We ran r2SCAN on rhombohedral vanadium titanium carbide (VTiC) [R3m, No. 160] (on the lattice of ZrTiC) and found that its resistivity from phonons at 300 K (in the basal plane) is 59.54 μΩ cm, its resistivity from phonons at 300 K (along c) is 61.29 μΩ cm, its electron-phonon coupling constant λ is 0.724 and its electrons' mean free path at 300 K is 1.815 nm. We ran PBEsol on Hf2Au [I4/mmm] and found that its resistivity from phonons at 300 K (in the basal plane) is 27.20 μΩ cm, its resistivity from phonons at 300 K (along c) is 27.62 μΩ cm, its electron-phonon coupling constant λ is 0.323 and its electrons' mean free path at 300 K is 8.447 nm. We ran r2SCAN on rock-salt YAs [Fm-3m] (-4.5% biaxial strain in the (001) plane, other dimensions held) and found that its resistivity from phonons at 300 K (in the basal plane) is 18.58 μΩ cm, its resistivity from phonons at 300 K (along c) is 24.86 μΩ cm, its electron-phonon coupling constant λ is 0.096 and its electrons' mean free path at 300 K is 35.16 nm. When tetragonal vanadium diantimonide [I4/mcm, No. 140] is calculated with r2SCAN, the resistivity from phonons at 300 K (in the basal plane) is 56.98 μΩ cm, the resistivity from phonons at 300 K (along c) is 51.81 μΩ cm, the electron-phonon coupling constant λ is 0.538 and the electrons' mean free path at 300 K is 3.249 nm. Experimentally, unstrained Li (bcc, Im-3m) has a resistivity of 8.6 μΩ cm and a resistivity of 8.55 μΩ cm (273 K). Experimentally, unstrained Li (phase not stated) has an electron–phonon coupling constant of 0.41 (empirical, from tunnelling, Tc and specific heat). When bcc lithium (-1.6% biaxial strain in the (001) plane) is calculated with PBEsol, the resistivity from phonons at 300 K (in the basal plane) is 11.34 μΩ cm, the resistivity from phonons at 300 K (along c) is 10.66 μΩ cm, the electron-phonon coupling constant λ is 0.463 and the electrons' mean free path at 300 K is 11.30 nm. When trigonal vanadium molybdenum carbide (VMoC) [P3m1, No. 156] is calculated with r2SCAN, the resistivity from phonons at 300 K (in the basal plane) is 14.09 μΩ cm, the resistivity from phonons at 300 K (along c) is 10.41 μΩ cm, the electron-phonon coupling constant λ is 0.342 and the electrons' mean free path at 300 K is 7.834 nm. As measured, unstrained Ni3Sn2S2 (R-3m) has a resistivity of 40 μΩ cm (polycrystal, 98% dense, 300 K, Linseis LSR3-800). When rhombohedral nickel tin sulfide (Ni₃Sn₂S₂) [R3̄m, No. 166] (on the lattice of Rh3Sn2S2) is calculated with PBEsol, the resistivity from phonons at 300 K (in the basal plane) is 75.71 μΩ cm, the resistivity from phonons at 300 K (along c) is 140.9 μΩ cm, the electron-phonon coupling constant λ is 0.576 and the electrons' mean free path at 300 K is 5.295 nm. Measurements on unstrained ScS (Fm-3m) find a resistivity of 20 μΩ cm (300 K). Measurements on unstrained ScS (rocksalt, Fm-3m) find an electron–phonon coupling constant of 0.61 (ceramic, by McMillan's formula, specific heat with McMillan formula). When rock-salt scandium monosulfide [Fm3̄m, No. 225] (+3% biaxial strain in the (111) plane) is calculated with PBEsol (remark: doubtful), the resistivity from phonons at 300 K (in the basal plane) is 36.11 μΩ cm, the resistivity from phonons at 300 K (along c) is 33.47 μΩ cm, the electron-phonon coupling constant λ is 0.903 and the electrons' mean free path at 300 K is 2.658 nm. Experimentally, unstrained Ti2AlC (211 MAX phase, P63/mmc) has a resistivity of 36 μΩ cm (300 K). Experimentally, unstrained Ti2AlC (P63/mmc) has a resistivity of 23 μΩ cm (300 K). When Ti2AlC MAX phase [P63/mmc] (-1.5% biaxial strain in the (0001) plane) is calculated with PBEsol, the resistivity from phonons at 300 K (in the basal plane) is 8.327 μΩ cm, the resistivity from phonons at 300 K (along c) is 33.28 μΩ cm, the electron-phonon coupling constant λ is 0.154 and the electrons' mean free path at 300 K is 15.89 nm. Measurements on Y (P63/mmc) find a resistivity of 72 μΩ cm (α, hcp, in the basal plane, 298 K). We ran PBEsol on hcp yttrium (remark: doubtful) and found that its resistivity from phonons at 300 K (in the basal plane) is 70.96 μΩ cm. We ran PBEsol on hexagonal IrAg intermetallic [P6̄m2, No. 187] (on the lattice of IrCu) (remark: doubtful) and found that its resistivity from phonons at 300 K (in the basal plane) is 12.49 μΩ cm and its electron-phonon coupling constant λ is 0.367. We ran PBEsol on NiAs-type CuSn (-1.2% biaxial strain in the (0001) plane) and found that its resistivity from phonons at 300 K (in the basal plane) is 4.813 μΩ cm, its resistivity from phonons at 300 K (along c) is 6.398 μΩ cm, its electron-phonon coupling constant λ is 0.307 and its electrons' mean free path at 300 K is 17.75 nm. When hexagonal tantalum niobium nitride (Ta₂NbN₃) [P6̄2m, No. 189] is calculated with r2SCAN, the resistivity from phonons at 300 K (in the basal plane) is 12.53 μΩ cm, the resistivity from phonons at 300 K (along c) is 13.29 μΩ cm, the electron-phonon coupling constant λ is 0.126 and the electrons' mean free path at 300 K is 30.67 nm. We ran PBEsol on δ-Al₃Ni₂ (+3% uniaxial strain along [0001]) and found that its resistivity from phonons at 300 K (in the basal plane) is 4.891 μΩ cm, its resistivity from phonons at 300 K (along c) is 7.208 μΩ cm, its electron-phonon coupling constant λ is 0.142 and its electrons' mean free path at 300 K is 27.66 nm. As measured, Zr (P63/mmc) has a resistivity of 41 μΩ cm (α, hcp, 298 K) and a resistivity of 40 μΩ cm (α hcp). When hexagonal close-packed zirconium is calculated with r2SCAN, the resistivity from phonons at 300 K (in the basal plane) is 44.36 μΩ cm, the resistivity from phonons at 300 K (along c) is 37.95 μΩ cm and the electrons' mean free path at 300 K is 3.929 nm. We ran PBEsol on B11 AgZr [P4/nmm, No. 129] (at 12 GPa) and found that its resistivity from phonons at 300 K (in the basal plane) is 11.62 μΩ cm, its resistivity from phonons at 300 K (along c) is 12.56 μΩ cm, its electron-phonon coupling constant λ is 0.254 and its electrons' mean free path at 300 K is 10.65 nm. When hexagonal hafnium tantalum nitride (HfTaN₂) [P6̄m2, No. 187] is calculated with r2SCAN, the resistivity from phonons at 300 K (in the basal plane) is 41.57 μΩ cm, the resistivity from phonons at 300 K (along c) is 18.09 μΩ cm, the electron-phonon coupling constant λ is 0.553 and the electrons' mean free path at 300 K is 5.258 nm. We ran PBEsol on tetragonal hafnium scandium nitride (HfScN₂) [P4/mmm, No. 123] (1 + 1 superlattice) and found that its resistivity from phonons at 300 K (in the basal plane) is 9.324 μΩ cm, its resistivity from phonons at 300 K (along c) is 9.139 μΩ cm, its electron-phonon coupling constant λ is 0.387 and its electrons' mean free path at 300 K is 11.71 nm. When TiCuAl2 [P-6m2] is calculated with r2SCAN (remark: doubtful), the resistivity from phonons at 300 K (in the basal plane) is 12.65 μΩ cm and the electron-phonon coupling constant λ is 0.307. We ran PBEsol on WMoN [R3m] and found that its resistivity from phonons at 300 K (in the basal plane) is 28.28 μΩ cm, its resistivity from phonons at 300 K (along c) is 42.27 μΩ cm, its electron-phonon coupling constant λ is 0.651 and its electrons' mean free path at 300 K is 3.604 nm. Measurements on TiAl (phase not stated) find a resistivity of 48.5 μΩ cm (fused sample). We ran PBEsol on γ-titanium aluminide and found that its resistivity from phonons at 300 K (in the basal plane) is 16.74 μΩ cm, its resistivity from phonons at 300 K (along c) is 31.46 μΩ cm, its electron-phonon coupling constant λ is 0.439 and its electrons' mean free path at 300 K is 5.095 nm. We ran PBEsol on AgAl3 [P-3m1] and found that its resistivity from phonons at 300 K (in the basal plane) is 5.628 μΩ cm, its resistivity from phonons at 300 K (along c) is 5.465 μΩ cm, its electron-phonon coupling constant λ is 0.436 and its electrons' mean free path at 300 K is 14.49 nm. In the lab, unstrained In (I4/mmm) shows a resistivity of 8.33 μΩ cm (in the basal plane, 298 K) and an electron–phonon coupling constant of 0.8 (recommended thermodynamic lambda). In the lab, unstrained In (tetragonal, I4/mmm) shows a resistivity of 8 μΩ cm (single crystal, along c, 298 K). We ran PBEsol on face-centered tetragonal indium (+1.5% biaxial strain in the (001) plane) and found that its resistivity from phonons at 300 K (in the basal plane) is 8.642 μΩ cm, its resistivity from phonons at 300 K (along c) is 9.033 μΩ cm, its electron-phonon coupling constant λ is 1.031 and its electrons' mean free path at 300 K is 8.377 nm. In the lab, PdTe (P63/mmc) shows a resistivity of 61.7 μΩ cm (NiAs-type hexagonal, single crystal, 300 K, four-probe resistivity). When hexagonal palladium monotelluride is calculated with PBEsol, the resistivity from phonons at 300 K (in the basal plane) is 25.71 μΩ cm, the resistivity from phonons at 300 K (along c) is 17.05 μΩ cm and the electrons' mean free path at 300 K is 5.452 nm.